DFT results

Al2InP2As (No. 156) | HSE06 | average volume per atom: 22.9 Å³/atom
TaAg (Cmme) | PBEsol | average volume per atom: 17.1 Å³/atom
cadmium polonide (No. 216) | SCAN+rVV10 | average volume per atom: 36.7 Å³/atom [expt.: volume = 37.01 Å³/atom (diffraction)]
HgCdMgS3 (No. 20) | PET-MAD-S 1.6+D3(BJ) (machine-learned potential) | average volume per atom: 24.3 Å³/atom
portlandite (CaH2O2) | rVV10 | average volume per atom: 10.8 Å³/atom [expt.: volume = 10.96 Å³/atom (diffraction)]
AsSb5 (Cm) | r²SCAN+D3(BJ) | average volume per atom: 31.6 Å³/atom
SnAl4Se8 (No. 160) | PBEsol | average volume per atom: 22.6 Å³/atom
ReWS2Te2 (No. 8), under 4 GPa | r²SCAN+D3(BJ)-ATM | average volume per atom: 20.3 Å³/atom